Computed values

Crystal, Symmetry, System, measured, Functional, Result
Hf2Ge, I4/mcm, "+4.5% shear, axes [001] and [110]", "unstrained Hf2Ge (I4/mcm): band gap = 0 eV (metallic, no gap)", r²SCAN, theoretical energy gap 0.0 eV
RbNaMg2P2, P4mm, -, -, PBEsol, bulk modulus K 26 GPa
Sc2InAlN4, R3m, -, -, r2SCAN+rVV10, reciprocal of the direction-averaged inverse hole effective mass 0.628 m₀
hexagonal Ga2S3, -, +1% (11-20) biaxial strain, unstrained Ga2S3 (Cc): band gap = 3.2 eV, HSEsol, theoretical energy gap 2.8 eV